Computed values

r²SCAN+D3(BJ) gives C2F6Se in No. 11 (at 3 GPa) (remark: doubtful) a mh* (harmonic average over directions) of 6.118 m_e.
r2SCAN gives Mg2AgAuO4 in Cmmm a formation energy per atom of -1.53 eV per atom.
PBEsol+D3 gives In2Au2Sb in No. 164 (remark: doubtful) a near-Fermi-level density of states (DOS, window half-width ≈ 0.2 eV) of 0.382 states/eV per atom.
PET-OMAD-S (machine-learned potential) gives B5Al3N4As4 in No. 160 a formation energy per atom of -0.23 eV per atom.
r2SCAN predicts that nickel hexachlorostannate in No. 148 has a D_calc of 3.622 g/cc, a nearest-neighbor distance averaged over all atoms of 2.418 angstrom, a unit-cell parameter a of 6.105 angstrom, a c lattice constant of 16.62 angstrom and a mean Sn-site bond distance (CN = 6) of 2.467 angstrom.
PBEsol predicts that AlPdAg5 in No. 1 (at 4 GPa) has a near-Fermi-level density of states (DOS, window half-width ≈ 0.2 eV) of 0.300 states/eV per atom.
SevenNet-0 (machine-learned potential) predicts that La2OsCuSi4 in Amm2 has a bulk modulus of 102 GPa.
PBEsol predicts that ZnCu2SiS2Se2 in No. 42 (at 8 GPa) has a conduction-band effective mass of 0.18 m_e.
PBEsol+U gives AlMnLa2O6 in No. 148 a magnetization M of 0.40 μB/atom.
PET-OMAD-S (machine-learned potential) predicts that AlNb8 in No. 139 has a single-crystal elastic constant C44 of 28.84 GPa, a Poisson's ratio (Hill) of 0.429, a polycrystalline longitudinal sound velocity of 4.637 km/s, a vt (polycrystal) of 1.639 km/s and a Debye temperature (elastic) of 214.0 K.
EAM (force field) predicts that AlCo5 in No. 189 has a Hill shear modulus of 101.6 GPa, a Young's modulus (Voigt–Reuss–Hill average) of 257.1 GPa, a single-crystal elastic constant C11 of 305.2 GPa, a single-crystal elastic constant C12 of 127.8 GPa, a single-crystal elastic constant C13 of 97.37 GPa and a single-crystal elastic constant C33 of 393.1 GPa.
HSE06+D3(BJ) gives C2H3AuClN in P21/m (at 1 GPa) a wavenumber of the lowest-lying optical phonon at the Brillouin zone centre (negative if imaginary) of 27.56 cm^-1.
r2SCAN gives AgY5Se8 in No. 82 (+1.12% shear strain between [001] and [100]) a lowest photon energy hν with α ≥ 10 μm⁻¹ of 2.569 eV, an optical reflectivity at a wavelength of 589 nm of 31.23 %, a refractive index n (λ = 589 nm) of 3.533, an optical constant k at λ = 589 nm of 0.058, a refractive index n (λ = 193 nm) of 1.875 and an optical constant k at λ = 193 nm of 1.929.
PBEsol predicts that indium monosulfide in No. 216 (at 1.5 GPa) has a near-Fermi-level density of states (DOS, window half-width ≈ 0.2 eV) of 0.636 states/eV per atom, a mean magnitude of the group velocity on the Fermi surface of 4.347 10⁵ m/s and an enthalpy with the I4/mmm phase taken as zero of 373.3 meV atom⁻¹.
r2SCAN predicts that AgYS2 in R3m has a mh* (harmonic average over directions) of 0.605 m_e and a median optical transition energy E_med of 5.825 eV.
HSE06+D3(BJ) predicts that C20H14N2S6 in No. 14 (at 3 GPa) has a cell volume per atom of 10.0 Å³ per atom. Experimentally, C20H14N2S6 (P21/c) at ambient pressure has a volume of 12.11 Å³/atom (271 K, diffraction).
Stillinger-Weber (force field) gives Zn2Cd5S6Se in No. 160 (-1% uniaxial strain along [0001]) a cell volume per atom of 23.6 Å³ per atom.
PET-OMAD-S (machine-learned potential) gives In4Al2Ba3 in No. 12 a cell volume per atom of 31.1 Å³ per atom.
r2SCAN predicts that Y2Ga3 in Cmcm has a calculated E_gap of 0.00 eV.
r2SCAN predicts that ScTlO2 in No. 46 has a conduction-band effective mass of 0.56 m_e.
rev-vdW-DF2 predicts that Nb5Se4 in No. 87 (+2.25% shear strain between [001] and [100]) has a calculated E_gap of 0.00 eV. Experiment gives unstrained Nb5Se4 (I4/m) a band gap of 0 eV (a metal, no gap).
PBEsol gives VCu7 in Fm-3m a magnetization M of 0.35 μB/atom.
rVV10 gives Mo6AlNb in No. 123 (+3% biaxial strain in the (001) plane) a near-Fermi-level density of states (DOS, window half-width ≈ 0.2 eV) of 0.996 states/eV per atom.
r2SCAN gives NbSn2PtTe7Se in Pm (-1.5% uniaxial strain along [001]) a near-Fermi-level density of states (DOS, window half-width ≈ 0.4 eV) of 0.493 states/eV per atom.
HSE06 predicts that Sn2AuNi in No. 11 has a near-Fermi-level density of states (DOS, window half-width ≈ 0.2 eV) of 0.265 states/eV per atom.
PBEsol predicts that Co5MoTa6 in No. 71 (remark: not the ground state) has a magnetization M of 0.61 μB/atom.
PBEsol gives LaCsS2 in No. 194 a calculated E_gap of 2.45 eV.
r²SCAN+D3(BJ) gives C8H8BrNO2 in No. 4 (remark: doubtful: two programs disagree under rVV10) a unit-cell parameter a of 3.851 angstrom. In the lab, C8H8BrNO2 (P21) shows a = 3.985, b = 9.108, c = 12.141 Å (single crystal, 296 K, single-crystal X-ray diffraction, on the paper's own axes).
r2SCAN gives Ir2Mo in No. 191 a D_calc of 17.84 g/cc, a nearest-neighbor distance averaged over all atoms of 2.584 angstrom, a unit-cell parameter a of 4.353 angstrom, a c lattice constant of 2.725 angstrom and a mean Ir-site bond distance (CN = 11) of 2.740 angstrom.
HSE06+BSE gives POI3 in Pmn21 a binding energy of the lowest Q = 0 exciton of 1.686 eV and an E_opt (first bright exciton) of 2.363 eV.
PBEsol predicts that CoPtPd2Si5 in P3m1 has a formation energy per atom of -0.37 eV per atom.
rev-vdW-DF2 predicts that Mg8SSe7 in No. 156 has a calculated smallest direct gap of 2.653 eV.